W3HfSe6Te2 (space group P3m1, #156)
functional: LDA
density of states within about 0.4 eV of the Fermi level: 0.143 states/eV per atom

ilmenite-type CdSnO3, (11-20) plane strained biaxially by +1.5%
functional: PBEsol
energy relative to the unstrained cell: 3.378 meV/atom
mean in-plane stress, positive in tension: 2.935 GPa

Al4TeSe2S (space group P3m1, #156)
functional: MACE-MPA-0+D3(BJ) (machine-learned potential)
lowest optical phonon at the zone centre (negative if imaginary): 20.67 cm⁻¹

Sr2ZrTiO6 (space group Pmm2)
functional: r2SCAN
mean electron mass: 1.90 electron masses

Ba2ZrSnO6 (space group P4/mmm), P4/mmm order with 33% unlike pairs
functional: SCAN
remark: doubtful: it includes the strain energy of another functional's geometry
energy relative to the I4/m order: 16.08 meV/atom

CoGe2NiSi4 (space group Pm)
functional: MACE-MPA-0 (machine-learned potential)
volume: 15 Å³ per atom

Ba2SnTiO6 (space group P4/mmm), -1.6% biaxial strain in the (001) plane
functional: PBE
energy relative to the unstrained cell: 7.145 meV/atom
mean in-plane stress, positive in tension: -5.094 GPa

Cd3ZnTe2Se2 (space group Amm2, #38), [001] axis strained uniaxially by -2.4%
functional: PBEsol
theoretical smallest direct gap: 0.448 eV

ordered Mg0.5Cd0.5S (space group R-3m, #166), uniaxial ε_[11-20] = -2.4%, ε⊥ = 0
functional: HSE06@PBE
theoretical smallest direct gap: 2.580 eV

barium silver tin selenide (BaAg2SnSe4) (space group I222, #23), [001] axis strained uniaxially by -3%
functional: r²SCAN+rVV10
theoretical band gap: 0.4 eV
measured: unstrained BaAg2SnSe4 (I222): band gap = 1.42 eV (298 K, diffuse reflectance)

CoAl (space group P213), +1.5% biaxial strain in the (111) plane
functional: PBE
density of states within about 0.2 eV of the Fermi level: 0.799 states/eV per atom

W2Ta3 intermetallic (space group Fmmm, #69)
functional: r2SCAN
density of states within about 0.2 eV of the Fermi level: 0.843 states/eV per atom